DFT results

Formula & Space group & System & Method & Remark & Result & measured \\
\hline
WHfS2Te2 & P3m1, #156 & Sb substitutional on Te (SbTe) (next to 3 W), 1 out of 8 & rVV10 & - & a-axis length 3.547 Å; unit-cell parameter c 13.36 Å; doped-site bond distance d_avg, averaged over the 3 nearest neighbours 2.836 Å; ΔV/V (per-atom volumes) 0.251 % & - \\
rhombohedral BiFeO3 & - & neutral vacant Fe site (VFe), 40-atom simulation cell & r2SCAN+rVV10 & - & net spin magnetic moment per cell 2 Bohr magnetons; maximum local spin moment 3.766 Bohr magnetons & - \\
YTh3N4 & Pm-3m, #221 & - & PET-MAD-S 1.6 (machine-learned potential) & - & bulk elastic modulus 161 GPa & - \\
SnGeSeTe(11-20) slab & R3m, #160 & 8.5 Å slab & DFT (PBEsol) & - & theoretical band-gap energy 0.73 eV & - \\
VO2(R) & - & - & DFT-LDA & - & atomic volume 9.3 Å³ per atom & volume 9.77 Å³/atom (diffraction) \\
WCoMo2 & C2/m, #12 & - & DFT (PBEsol) & - & atomic volume 14.3 Å³ per atom & - \\
rutile-type MgF2(100) slab & - & 11.7 Å slab & HSE06@PBE & - & theoretical direct gap E_g,dir 8.731 eV & bulk MgF2 (P42/mnm): band gap 12.2 eV \\
WMo3S4Se4 & Pm, #6 & neutral Mo-on-Se antisite (MoSe) (site 2 of 4), 24-atom supercell, referenced to the pure elements & rev-vdW-DF2 & - & defect formation energy 4.82 eV & - \\
GeSb2S2Te2 & R3m, #160 & atomically thin sheet, 1L & DFT-LDA & doubtful & ionisation energy 4.54 eV & - \\
LiIO3 & P6_3, #173 & neutral Li-on-I antisite (LiI), 30-atom supercell, referenced to the pure elements & DFT (PBE) & - & defect formation energy 3.00 eV & - \\
TiPtSe2Te2 & P-3m1, #164 & Bi substitutional on Pt (BiPt), 1 out of 4 & rev-vdW-DF2 & - & density of states within about 0.4 eV of the Fermi energy 0.632 states/eV per atom; net spin magnetic moment per cell 0.002 Bohr magnetons; maximum local spin moment 0.001 Bohr magnetons & - \\
Al3GaSbAs3 & R3m, #160 & - & optB88-vdW & doubtful: it includes the strain energy of another functional's geometry & excess enthalpy over a mechanical mixture of P-43m Al4SbAs3 and P-43m Ga4SbAs3 2.569 meV/atom & - \\
ordered Ga0.25Al0.75N & P-43m, #215 & - & HSE06 hybrid DFT & - & theoretical largest energy gap near the Fermi level 4.642 eV; theoretical highest occupied to lowest unoccupied eigenvalue gap 4.642 eV & Ga0.25Al0.75N (alloy, wurtzite, P63mc): band gap 5.25 eV (film, 300 K, deep-UV photoluminescence) \\
ordered Sn0.125Si0.875 & Cm, #8 & neutral vacant Sn site (VSn), supercell size: 32 atoms, chemical potential limit: Si-rich & DFT (PBEsol) & doubtful & defect formation energy 3.27 eV & - \\
GaAlInH9 & P3m1, #156 & - & DFT (PBE) & - & mass density 2.596 g cm⁻³; mean nearest-neighbour distance 1.761 Å; a-axis length 5.098 Å; unit-cell parameter c 6.269 Å; average nearest-neighbor distance around Al (CN = 6) 1.744 Å; average nearest-neighbor distance around In (CN = 6) 1.902 Å & - \\
Al6Te3SeS2 & - & atomically thin sheet & WC & - & E_f -0.51 eV per atom & - \\